Simulation summary

monoclinic Cd3HgMg2Te6 (Cm)
functional: HSE06@PBE
computed electronic band gap: 1.5 eV

2H delafossite CuGaO2
functional: GW (G0W0@PBE)
computed electronic band gap: 1.9 eV
experiment: CuGaO2 (delafossite): optical gap 3.6 eV (direct absorption edge)

monoclinic ordered Hf0.75Zr0.25S2 (C2/m), -0.8% uniaxial strain along [001]
functional: r²SCAN+rVV10
computed electronic band gap: 1.1 eV

rhombohedral ordered AlP0.5Sb0.5 (R3m), on the lattice of Al2PAs
functional: HSE06
computed electronic band gap: 0.7 eV

trigonal ordered SnS1.5Se0.5 (P3m1)
functional: PBE+D3(BJ)
computed electronic band gap: 0.6 eV

orthorhombic AgCuS (Cmcm)
functional: HSE06
remark: doubtful: the step to a band edge, which was taken from another method's bands, may not hold here
computed electronic band gap: 1.0 eV
experiment: AgCuS (room-temperature orthorhombic (beta), Cmc21): band gap 0.9 eV (optical diffuse reflectance)

tetragonal CGeSi2 (P-4m2)
functional: PBEsol+SOC
computed electronic band gap: 0.0 eV

InSe, ultrathin sheet
functional: LDA
computed electronic band gap: 1.7 eV

rhombohedral AlBi2FeO6 (R3), -3% uniaxial strain along [0001]
functional: mBJ
remark: not the ground state
computed electronic band gap: 2.1 eV

trigonal MgPbSeTe (P3m1)
functional: r²SCAN
computed electronic band gap: 1.1 eV

Mo2P3F3 (Cmmm)
functional: LDA
computed electronic band gap: 0.0 eV

trigonal ordered AlSe0.5S0.5 (P3m1), +0.8% biaxial strain in the (0001) plane
functional: GW (G0W0@PBE)
computed electronic band gap: 2.2 eV

orthorhombic ordered Ga0.5Al0.5Sb0.25As0.75 (Fmm2), at 3 GPa
functional: PBE
computed electronic band gap: 0.8 eV

tetragonal ordered Ca0.5Sr0.5O2 (I422)
functional: HSE06
computed electronic band gap: 4.6 eV

monoclinic O6Sr2TeZn (C2/m)
functional: PBE0@PBE
computed electronic band gap: 3.9 eV
experiment: band gap 4.14 eV (powder, 298 K, diffuse reflectance)

monoclinic ordered In0.5Sc0.5N (Cm), on the lattice of InGaN2
functional: r²SCAN0
computed electronic band gap: 4.0 eV

monoclinic IrO4Ta (P21/c), at 5 GPa
functional: r²SCAN+D3(BJ)-ATM
computed electronic band gap: 0.6 eV

tetragonal O2Sc2Te (I4/mmm)
functional: HSE06
computed electronic band gap: 0.6 eV

hexagonal GaInO3 (P63/mmc)
functional: HSE06@PBE
computed electronic band gap: 2.8 eV
experiment: GaInO3 (β-Ga2O3 type, C2/m): band gap 3.3 eV (approximate)

ordered Mo0.25W0.75S0.5Se1.5, ultrathin sheet, +1.5% biaxial strain in its plane
functional: HSE06@PBE
computed electronic band gap: 1.9 eV

B2 AgMg (Pm-3m)
functional: PBE
computed electronic band gap: 0.0 eV
experiment: band gap 0 eV (metallic, no gap)

orthorhombic GeO6Si2 (C222), +0.8% uniaxial strain along [100]
functional: PBE+D3
computed electronic band gap: 4.3 eV

GeSi7 (Cm), started as Cm
functional: r²SCAN0
computed electronic band gap: 1.9 eV

tetragonal AuGeHf (I4/mmm), on the lattice of HfCuGe
functional: PBEsol
computed electronic band gap: 0.0 eV

C11b AlCr2
functional: r²SCAN
computed electronic band gap: 0.0 eV

cubic perovskite F3MnTl, +0.75% uniaxial strain along [001]
functional: r²SCANh
computed electronic band gap: 3.9 eV

LiGaTe2, sheet
functional: PW91
computed electronic band gap: 0.0 eV

tetragonal AlAs2In2P (I-4m2)
functional: HSE06+D3(BJ)
computed electronic band gap: 1.2 eV

rhombohedral ordered MgIn0.5Ga1.5O4 (R-3m), -0.8% biaxial strain in the (0001) plane
functional: r²SCAN
computed electronic band gap: 3.4 eV

HgZn2Sn3P6 (P-4m2)
functional: PBE+D3
computed electronic band gap: 0.0 eV

rhombohedral C2SiTi (R3m), +2% biaxial strain in the (0001) plane, other dimensions held
functional: HSEsol
computed electronic band gap: 2.1 eV

hexagonal MoS4Ta (P-6m2)
functional: PBEsol
computed electronic band gap: 0.0 eV